Simulation summary

At the HSE06 level, a rhenium dopant on a strontium site (ReSr) (8-fold site) in HfO3Sr [#63] (site fraction 1/8) shows a calculated maximum bandgap in the neighbourhood of the Fermi energy of 1.893 eV, a calculated ε(lowest unoccupied) − ε(highest occupied) of 1.886 eV, a M_tot per cell of 3 Bohr magnetons and a maximum spin magnetic moment on a single atom of 1.690 Bohr magnetons. Measurements on undoped HfO3Sr (cubic perovskite, Pm-3m) find a band gap of 6.1 eV.
According to PBEsol, a neutral Xe interstitial in Cu2InAlSSe3 [P1] (40-atom cell) has a calculated maximum bandgap in the neighbourhood of the Fermi energy of 0.266 eV and a calculated ε(lowest unoccupied) − ε(highest occupied) of 0.266 eV.
According to CAM-B3LYP, the neutral sulfur self-interstitial (S_i) in Hf2S4Se2Zr [#156] (supercell size: 36 atoms) has a calculated maximum bandgap in the neighbourhood of the Fermi energy of 3.855 eV and a calculated ε(lowest unoccupied) − ε(highest occupied) of 3.855 eV.
At the HISS level, AlGaSeTe [#156] shows a calculated maximum bandgap in the neighbourhood of the Fermi energy of 1.594 eV and a calculated ε(lowest unoccupied) − ε(highest occupied) of 1.594 eV.
At the HSE06+D3(BJ) level, an arsenic dopant on a selenium site (AsSe) in ordered GeS1.5Se0.5 [#8] (site fraction 1/6) shows a calculated maximum bandgap in the neighbourhood of the Fermi energy of 1.988 eV, a calculated ε(lowest unoccupied) − ε(highest occupied) of 1.988 eV, a M_tot per cell of 1 Bohr magnetons and a maximum spin magnetic moment on a single atom of 0.458 Bohr magnetons.
At the r2SCAN level, Na substituting for W in scheelite-type BaWO4 [I41/a] (1 in 8) shows a calculated maximum bandgap in the neighbourhood of the Fermi energy of 2.424 eV and a calculated ε(lowest unoccupied) − ε(highest occupied) of 0.000 eV.
According to HSE06, a germanium dopant on a bismuth site (GeBi) (site 1 of 2) in As2BiS4 [#1] (site fraction 1/4) (remark: doubtful) has a calculated maximum bandgap in the neighbourhood of the Fermi energy of 0.714 eV.
At the HSE12s level, a neutral As vacancy (site 3 of 5) in Ga4BAs5 [R3m] (70-atom cell) shows a calculated maximum bandgap in the neighbourhood of the Fermi energy of 0.521 eV, a M_tot per cell of 1 Bohr magnetons and a maximum spin magnetic moment on a single atom of 0.181 Bohr magnetons.
At the HSE06 level, Ge substituting for N (site 1 of 2) in Zn3N2 [Ia-3] (1 in 16) shows a calculated maximum bandgap in the neighbourhood of the Fermi energy of 0.371 eV, a calculated ε(lowest unoccupied) − ε(highest occupied) of 0.371 eV, a M_tot per cell of 1 Bohr magnetons and a maximum spin magnetic moment on a single atom of 0.259 Bohr magnetons. Measurements on Zn3N2 (cubic, Ia-3) find a band gap of 1.23 eV (film).
According to r2SCANh, TlSe-type In0.5Ga0.5Te has a calculated maximum bandgap in the neighbourhood of the Fermi energy of 0.408 eV and a calculated ε(lowest unoccupied) − ε(highest occupied) of 0.408 eV.
According to ωB97X, Pt substituting for Pd in PdSe2 [P21/c] (1 in 12) (remark: doubtful) has a calculated maximum bandgap in the neighbourhood of the Fermi energy of 5.113 eV and a calculated ε(lowest unoccupied) − ε(highest occupied) of 5.113 eV. As measured, undoped PdSe2 (layered pentagonal, Pbca) has a band gap of 0.5 eV (optical transmission and reflection).
According to HSE12s, InO3Y [#185] has a calculated maximum bandgap in the neighbourhood of the Fermi energy of 3.900 eV and a calculated ε(lowest unoccupied) − ε(highest occupied) of 3.900 eV. As measured, it has a band gap of 3.8 eV (powder, diffuse reflectance edge).
At the HSE06 level, AtPSr2 [#166] shows a calculated maximum bandgap in the neighbourhood of the Fermi energy of 2.397 eV and a calculated ε(lowest unoccupied) − ε(highest occupied) of 2.397 eV.
At the HSE06+D3 level, Bi2SSeCl2 [P3m1] shows a calculated maximum bandgap in the neighbourhood of the Fermi energy of 2.093 eV and a calculated ε(lowest unoccupied) − ε(highest occupied) of 2.093 eV.
At the HSE06 level, I3RbZn [#12] shows a calculated maximum bandgap in the neighbourhood of the Fermi energy of 4.136 eV and a calculated ε(lowest unoccupied) − ε(highest occupied) of 4.136 eV.
At the AM05 level, Sn substituting for P (next to 3 Al and 1 In) in InAl7P2As6 [R3m] (1 in 6) shows a calculated maximum bandgap in the neighbourhood of the Fermi energy of 1.010 eV and a calculated ε(lowest unoccupied) − ε(highest occupied) of 0.000 eV.
At the DD-r2SCANH level, a manganese dopant on a vanadium site (Mn_V) (10-fold site) in O7SrV3 [#59] (site fraction 1/12) shows a calculated maximum bandgap in the neighbourhood of the Fermi energy of 3.834 eV, a calculated ε(lowest unoccupied) − ε(highest occupied) of 3.834 eV, a M_tot per cell of 14 Bohr magnetons and a maximum spin magnetic moment on a single atom of 2.735 Bohr magnetons.
According to HISS, CuK2Sb [#63] has a calculated maximum bandgap in the neighbourhood of the Fermi energy of 1.899 eV and a calculated ε(lowest unoccupied) − ε(highest occupied) of 1.899 eV.
According to r2SCAN+rVV10, Sb substituting for S (site 2 of 3) in BeY3CrS7 [P63] (1 in 14) (remark: not the ground state) has a calculated maximum bandgap in the neighbourhood of the Fermi energy of 0.311 eV and a calculated ε(lowest unoccupied) − ε(highest occupied) of 0.271 eV.
According to r2SCAN+rVV10, a neutral missing cesium atom (VCs) in AuCsSeTe2 [#15] (supercell size: 40 atoms) has a calculated maximum bandgap in the neighbourhood of the Fermi energy of 0.797 eV and a calculated ε(lowest unoccupied) − ε(highest occupied) of 0.000 eV.
According to HSE06, a neutral missing hafnium atom (VHf) in HfO8Si2Ti [#21] (supercell size: 48 atoms) has a calculated maximum bandgap in the neighbourhood of the Fermi energy of 2.356 eV, a calculated ε(lowest unoccupied) − ε(highest occupied) of 1.533 eV, a M_tot per cell of 4 Bohr magnetons and a maximum spin magnetic moment on a single atom of 1.354 Bohr magnetons.
At the DD-r2SCANH level, a neutral S vacancy in Cu3NbS3Se [R3m] (32-atom cell) shows a calculated maximum bandgap in the neighbourhood of the Fermi energy of 2.243 eV and a calculated ε(lowest unoccupied) − ε(highest occupied) of 2.243 eV.
At the HSE06 level, P2SrZn2 [#164] shows a calculated maximum bandgap in the neighbourhood of the Fermi energy of 1.478 eV and a calculated ε(lowest unoccupied) − ε(highest occupied) of 1.478 eV. In experiments on P2SrZn2 (P-3m1), the band gap is 1.7 eV (powder, diffuse reflectance).
At the HSE06 level, an aluminum dopant on a boron site (AlB) in BPSi2 [#122] (site fraction 1/10) shows a calculated maximum bandgap in the neighbourhood of the Fermi energy of 0.901 eV and a calculated ε(lowest unoccupied) − ε(highest occupied) of 0.901 eV.